First-principles data

GGA-PBEsol gives ordered W0.75Mo0.25O3 in Pmm2 (ε_[001] = -1.5%, uniaxial) a computed band gap of 0.32 eV.
r²SCAN predicts that Nb2CN in Pm (biaxially strained by -3% in the (100) plane, cell otherwise fixed) has a computed band gap of 0.00 eV.
GGA-PBE gives NiFe in P4mm a density of states within about 0.2 eV of the Fermi level of 0.745 states/eV per atom, a spin polarisation near the Fermi level of -47.77 % and a largest spin moment on one atom of 2.650 μB. Experiment gives Fe0.5Ni0.5 (alloy, Fm-3m) an ordered moment of 2.6 μB (for Fe, neutron diffraction and magnetometry).
GGA-PBEsol gives TaAl in P4/mmm (ε_[001] = +2%, uniaxial) an energy relative to the unstrained cell of 3.652 meV/atom and a uniaxial stress, positive in tension of 3.905 GPa.
LDA predicts that rocksalt KCl has a volume of 28.2 Å³ per atom. Measurements on it find a volume of 31.15 Å³/atom (diffraction).
PET-MAD-S 1.6+D3(BJ) (machine-learned potential) gives tetragonal gamma-LiAlO2 (biaxially strained by +1.6% in the (001) plane, cell otherwise fixed) an energy relative to the unstrained cell of 3.511 meV/atom and a mean in-plane stress, positive in tension of 3.347 GPa.
TPSS gives Mg2SnSiN4 in I-4 (-3% biaxial strain parallel to (001)) an electron effective mass of 0.25 electron masses.
HSEsol gives Ga2NSb in P3m1 a computed band gap of 0.00 eV.
rigid-ion Morse (force field) predicts that Ba2TiSnO6 in P4/mmm (biaxially strained by +2% in the (110) plane, cell otherwise fixed) has an energy relative to the unstrained cell of 11.13 meV/atom and a mean in-plane stress, positive in tension of 6.291 GPa.
LDA (VWN) predicts that ordered ReS1.5Se0.5 in P3m1 has a density of states at the Fermi level of 0.948 states/eV per atom and a largest spin moment on one atom of 0.000 μB.
revTPSS gives PdNi3 in Pmmm a density of states within about 0.2 eV of the Fermi level of 1.455 states/eV per atom, a mean Fermi velocity of 2.422 10⁵ m/s, a spin polarisation near the Fermi level of -78.16 % and a largest spin moment on one atom of 0.741 μB.
HSE06@PBE predicts that a sheet of WMoTe4 (-0.75% uniaxial strain in its plane, at right angles to a shortest lattice vector) has a computed smallest direct gap of 1.695 eV.
PBE+D3(BJ) gives GaBNP in P-6m2 (remark: doubtful) a lattice constant c of 6.715 Å.
PBE+D3(BJ) predicts that PbSiO3 in Pm-3m (+1.6% biaxial strain parallel to (111)) has a mean electronic relative permittivity of 5.922, a long-wavelength refractive index (mean over directions) of 2.433 and a birefringence (extraordinary less ordinary index) of 0.002. Experiment gives unstrained PbSiO3 (alamosite, P2/c) a size of the birefringence of 0.021 (single crystal, at 589 nm). Experiment gives unstrained PbSiO3 (amorphous) a refractive index of 1.915 (at 589 nm).
GGA-PBE gives PdCuSn8 in C222 a volume of 25.4 Å³ per atom.
mBJ predicts that delafossite AgTaN2 (-1% biaxial strain parallel to (0001)) has a hole mass (harmonic mean over directions) of 0.411 m_e.